With r²SCAN, we obtain for AgTi (Pm-3m) an average DOS within approximately ±0.2 eV of the Fermi level of 0.760 states/eV per atom, a mean Fermi speed of 3.760 10⁵ m/s, a spin polarisation of the electronic states near the Fermi level of 10.35 % and a largest atomic spin magnetic moment of 0.922 μ_B.
With DFT-LDA, we obtain for AlB2-type YSi2 (uniaxial ε_[0001] = +2%, ε_⊥ = 0) an average DOS within approximately ±0.2 eV of the Fermi level of 0.576 states/eV per atom and a mean Fermi speed of 7.085 10⁵ m/s.
Calculations on Si3Cr2C2N3 (R3m) (at p = 16 GPa) with r²SCAN+rVV10 yield an average DOS within approximately ±0.2 eV of the Fermi level of 0.151 states/eV per atom, a spin polarisation of the electronic states near the Fermi level of -82.20 % and a largest atomic spin magnetic moment of 2.633 μ_B.
With LAK, we obtain for AuCuPd6 (P2/m) an average DOS within approximately ±0.2 eV of the Fermi level of 1.367 states/eV per atom.
With N12, we obtain for CuIrC4 (Cmmm) an average DOS within approximately ±0.2 eV of the Fermi level of 0.498 states/eV per atom.
Calculations on Al3Co4V (P4/mmm) with HISS (remark: doubtful: the cell isn't fully relaxed) yield an average DOS within approximately ±0.2 eV of the Fermi level of 0.375 states/eV per atom, a spin polarisation of the electronic states near the Fermi level of -16.35 % and a largest atomic spin magnetic moment of 1.672 μ_B.
With DFT-LDA, we obtain for Rh2SrSe6 (P-31m) an average DOS within approximately ±0.2 eV of the Fermi level of 0.392 states/eV per atom.
Calculations on Ni4CoPd (Pmmm) with PBEsol+SOC yield an average DOS within approximately ±0.2 eV of the Fermi level of 1.325 states/eV per atom, a largest atomic spin magnetic moment of 1.776 μ_B and a largest magnitude of the atomic orbital moment μ_L of 0.069 μ_B.
Calculations on ZrWCrC (P-6m2) with r²SCAN yield an average DOS within approximately ±0.2 eV of the Fermi level of 0.965 states/eV per atom.
Calculations on Al4Mn (I4/m) with DFT-LDA (remark: doubtful: it relaxed to a cell whose proportions differ from the given one's by over 8%) yield an average DOS within approximately ±0.2 eV of the Fermi level of 0.345 states/eV per atom and a largest atomic spin magnetic moment of 0.000 μ_B.
With rev-vdW-DF2, we obtain for Sn2TiSc3N2 (P3m1) an average DOS within approximately ±0.2 eV of the Fermi level of 0.408 states/eV per atom.
With GGA-PBEsol, we obtain for Sn4Co (P4/nbm) (remark: doubtful) an average DOS within approximately ±0.2 eV of the Fermi level of 0.415 states/eV per atom.
With vdW-DF-C09, we obtain for HfIrIn5 (P4/mmm) an average DOS within approximately ±0.2 eV of the Fermi level of 0.450 states/eV per atom.
Calculations on ordered In0.75Ga0.25As (I4/mmm) (at p = 0.5 GPa) with DFT-LDA yield an average DOS within approximately ±0.2 eV of the Fermi level of 0.554 states/eV per atom.
With GGA-PBEsol, we obtain for Ge2Si2C (Imm2) an average DOS within approximately ±0.2 eV of the Fermi level of 0.126 states/eV per atom.
With HSE12s+SOC, we obtain for PdAgPt4Si2 (Cm) an average DOS within approximately ±0.2 eV of the Fermi level of 0.279 states/eV per atom.
Experiment gives unstrained Mn3Ir (L12 (AuCu3 type), Pm-3m) an ordered moment of 2.6 μB (for Mn). Calculations on Mn3Ir (I4/mmm) (+2.4% biaxial strain in the (001) plane, other dimensions held) with r²SCAN yield an average DOS within approximately ±0.2 eV of the Fermi level of 1.066 states/eV per atom, a spin polarisation of the electronic states near the Fermi level of 26.92 % and a largest atomic spin magnetic moment of 2.970 μ_B.
In experiments on Co2B (tetragonal CuAl2-type, I4/mcm) at ambient pressure, the ordered moment is 0.8 μB (for Co). With HSE12s, we obtain for Co2B (I4/mcm) (at p = 5 GPa) (remark: doubtful: the cell isn't fully relaxed) an average DOS within approximately ±0.2 eV of the Fermi level of 0.229 states/eV per atom, a spin polarisation of the electronic states near the Fermi level of -16.81 % and a largest atomic spin magnetic moment of 1.995 μ_B.
With OFR2, we obtain for Ag5Pt3 (Cmmm) an average DOS within approximately ±0.2 eV of the Fermi level of 0.463 states/eV per atom.
Calculations on NiSrBaSbO6 (F-43m) (biaxially strained by +2% in the (001) plane, cell otherwise fixed) with BLYP (remark: doubtful: the average over energy may be far from the value at the Fermi level itself, and can even change the other way) yield an average DOS within approximately ±0.2 eV of the Fermi level of 0.248 states/eV per atom.
Calculations on W3N (P6322) (at p = 12 GPa) with vdW-DF-cx yield an average DOS within approximately ±0.2 eV of the Fermi level of 0.524 states/eV per atom.
Calculations on C54 TiSi2 (Fddd) (applied [100]–[001] shear of +2.25%) with BLYP yield an average DOS within approximately ±0.2 eV of the Fermi level of 0.394 states/eV per atom, an E_strained − E_unstrained of 2.245 meV per atom and a τ_shear of 2.087 GPa.
Calculations on PtCo4Mn (P2/m) with vdW-DF-cx yield an average DOS within approximately ±0.2 eV of the Fermi level of 0.946 states/eV per atom, a spin polarisation of the electronic states near the Fermi level of -53.53 % and a largest atomic spin magnetic moment of 3.131 μ_B.
Experiment gives NbCo2Al (Fm-3m) at ambient pressure an ordered moment of 0.67 μB (for Co). With DFT-LDA, we obtain for Heusler NbCo2Al (Fm-3m) (at 4 GPa) an average DOS within approximately ±0.2 eV of the Fermi level of 0.735 states/eV per atom, a mean Fermi speed of 2.298 10⁵ m/s, a spin polarisation of the electronic states near the Fermi level of 2.90 % and a largest atomic spin magnetic moment of 0.799 μ_B.